DFT results

ruthenium aluminide (Pm-3m) (on the lattice of NiAl) was studied in GGA-PBEsol, where its density of electronic states g(E) within roughly 0.2 eV on either side of the Fermi level equals 0.654 states/eV per atom, its avg. Fermi velocity v$_F$ equals 6.534 10⁵ m/s, its shear modulus (VRH average) equals 166.2 GPa, its VRH Young's modulus equals 431.9 GPa, its C11 equals 530.6 GPa and its C12 equals 272.6 GPa. In the lab, unstrained RuAl (Pm-3m) shows a shear modulus of 106 GPa (polycrystal, experimental column of Table 8). In the lab, unstrained RuAl (B2, Pm-3m) shows a Young's modulus of 267 GPa.

NbTa$_3$ (P4/mmm) (on the lattice of NbMo3) was studied in vdW-DF2, where its density of electronic states g(E) within roughly 0.2 eV on either side of the Fermi level equals 1.380 states/eV per atom and its avg. Fermi velocity v$_F$ equals 5.279 10⁵ m/s.

BAsO4 (I-4) (on the lattice of BPO4) was studied in PBE0@PBE, where its computed E$_{gap}$ equals 7.24 eV.

rhombohedral aluminum carbide (+2.4% uniaxial strain along [0001], other dimensions held) was studied in GGA-PBEsol, where its ΔE vs. the undeformed cell equals 7.037 meV atom⁻¹ and its σ$_{uniaxial}$ (tensile > 0) equals 8.171 GPa.